skutterudite BaPt$_4$Ge$_{12}$ by r²SCAN (remark: metallic, and in good metals electrons carry most of the heat) -> bulk-to-shear modulus ratio 6.03, longitudinal elastic wave velocity (v$_l$) 3.85 km s⁻¹, v$_t$ 1.42 km s⁻¹, v$_m$ 1.61 km s⁻¹, Debye temperature θ$_D$ 178 K, κ$_{min}$ 0.51 W/mK; vs expt.: Debye temperature = 247 K (polycrystal, calorimetric, T^3 term of the normal-state heat capacity below 6 K)